PBEsol run on Cd2Zn5S5Te2 in R3m finished: shear modulus (Hill average) = 24.17 GPa, Young's modulus (Hill average) = 64.18 GPa, elastic constant C11 = 94.39 GPa, elastic constant C12 = 47.26 GPa, elastic constant C13 = 40.45 GPa, elastic constant C33 = 114.2 GPa
r2SCAN run on Ag1 Ga1 Mg2 S4 in I-42m (remark: without LO-TO splitting) finished: highest zone-center phonon frequency = 356 cm-1
r2SCAN run on Al1 B1 Ga2 P4 in P-42m, constrained to the Ga2AlBAs4 lattice finished: calculated smallest direct gap = 1.582 eV
PET-OMat-S (machine-learned potential) run on ε-Ti2N in P42/mnm, [110] axis strained uniaxially by +1.5% finished: volume = 12.5 Å³/atom; vs expt.: unstrained Ti2N (P42/mnm): volume = 12.37 Å³/atom (diffraction)
PBEsol run on baddeleyite-type HfO2, shear strain of +3.38% between the [001] and [010] directions (remark: without LO-TO splitting) finished: highest zone-center phonon frequency = 759 cm-1; vs expt.: unstrained HfO2 (P21/c): highest zone-centre phonon = 773 cm⁻¹ (Raman scattering)
r2SCAN+SOC run on Ga1 V1 Zr1 in I4/mmm, constrained to the ZrVSn lattice finished: calculated band gap = 0.00 eV
HSE06 run on Zr2TiHfO8 in C222 finished: calculated band gap = 4.62 eV
HSE06 run on NaBiS2 in R-3m, on the lattice of CuBiS2 finished: calculated smallest direct gap = 2.564 eV; vs expt.: NaBiS2 (alloy, Fm-3m): band gap = 1.4 eV (nanostructure, optical absorption)
MACE-MPA-0 (machine-learned potential) run on Nb1 O2 in Pa-3 finished: lowest optical phonon at the zone centre (negative if imaginary) = -93.50 cm⁻¹
HSE06 run on ZrSi2-type HfGe2, (001) plane strained biaxially by -1.5% finished: density of states within about 0.2 eV of the Fermi level = 0.257 states/eV per atom, energy relative to the unstrained cell = 5.183 meV/atom, mean in-plane stress, positive in tension = -3.175 GPa
r2SCAN run on AgGaTe2 in I-42d, +3.6% shear strain between [100] and [001] finished: energy relative to the unstrained cell = 3.008 meV/atom, shear stress = 0.872 GPa
rSCAN run on Al1 In3 N4 in P-43m, constrained to the ScIn3N4 lattice finished: calculated band gap = 0.54 eV
PBEsol run on C3 Si2 Ti1 in I-4m2, uniaxially strained by +1.5% along [001], zero transverse strain finished: energy relative to the unstrained cell = 2.395 meV/atom, uniaxial stress, positive in tension = 4.869 GPa
r2SCAN+D3(BJ) run on MgCaO2 in R-3m, -1.6% biaxial strain in the (0001) plane finished: energy relative to the unstrained cell = 5.719 meV/atom, mean in-plane stress, positive in tension = -5.185 GPa
PBEsol run on In2 Ni1 in Fm-3m finished: lowest optical phonon at the zone centre (negative if imaginary) = 141.1 cm⁻¹
r2SCAN run on Ba1 Bi1 Li1 in P4/nmm finished: mean lattice thermal conductivity at 300 K = 2.568 W/(m K), lattice thermal conductivity across the c axis at 300 K = 2.988 W/(m K), lattice thermal conductivity along the c axis at 300 K = 1.728 W/(m K), mean lattice thermal conductivity at 300 K with a single isotope of each element = 2.597 W/(m K)